PW91 gives Mg2SnZn3S3Se3 (P31m, #157) (remark: doubtful: it includes the strain energy of another functional's geometry) an energy of mixing from MgZnSSe and SnZnSSe in the P3m1 structure of 53.16 meV/atom.
GGA-PBE predicts that the (111) surface of L12 Fe3Ga (Pm-3m) (6.2 Å film) (remark: doubtful: it includes the strain energy of another functional's geometry) has a surface energy of 2.1 J/m².
SevenNet-l3i5 (machine-learned potential) gives HfTiNbVO8 (Cm, #8) a highest zone-centre vibration of the computed cell of 765.8 cm⁻¹ and an energy of mixing from HfTiV2O8 and HfTiNb2O8 in the Cm structure of -82.12 meV/atom.
GGA-PBE predicts that a (010)-oriented surface of In3PSb2 (Imm2, #44) (6.7 Å thick film) (remark: doubtful: it includes the strain energy of another functional's geometry) has a surface energy of 0.4 J/m².
r²SCAN gives In3GaAlPAs4 (Cm) an electron effective mass of 0.06 electron masses.
r²SCAN gives the point defect As_Ge (site 4 of 7) in SnGe7Si2 (Cm, #8) (1 out of 21) a density of states within about 0.4 eV of the Fermi level of 0.141 states/eV per atom.
PBE0@PBE predicts that a (110)-oriented surface of Pb2SSe (P2/m, #10) (11.0 Å thick film) has a calculated band gap of 1.9 eV. In experiments on bulk PbS0.5Se0.5 (alloy, Fm-3m), the band gap is 0.33 eV (300 K).
r²SCAN+rVV10 gives the point defect v_S^{0} in PbCdSSe (R3m, #160) (28 atoms per supercell) a mean outward shift of the defect site's first shell of neighbours of -0.012 Å and a largest shift of a host atom of 0.200 Å.
r²SCAN gives a neutral Te vacancy in AgInTe2 (I-42d) (32-atom cell) a mean outward shift of the defect site's first shell of neighbours of 0.082 Å and a largest shift of a host atom of 0.778 Å.
optB86b-vdW predicts that brucite (MgH2O2) has a hole mass (harmonic mean over directions) of 1.299 m_e.
DFT-LDA predicts that a sheet of Al2SeS (P63mc) (3 layers) (remark: doubtful) has an ionization energy of 5.6 eV.
GGA-PBE predicts that a (010)-oriented surface of orthorhombic platinum monosilicide (Pnma, #62) (3.6 Å thick film) has a surface energy of 1.2 J/m².
PET-OMat-S (machine-learned potential) predicts that Y2AlSnSi2 (C2/m, #12) has a shear modulus (Hill average) of 41.95 GPa and a Young's modulus (Hill average) of 106.0 GPa.
MACE-MPA-0 (machine-learned potential) gives the point defect v_As^{0} in GaAlAsSb (R3m, #160) (28-atom supercell, elemental reference states) a formation energy of 2.4 eV.
HSE predicts that a sheet of ZrSnS2Se2 has a calculated band gap of 0.5 eV.
revPBE+D3(BJ) predicts that a nanosheet of SnGeSSe3 (Cm, #8) (1-layer) (remark: doubtful) has an electron affinity of 5.5 eV.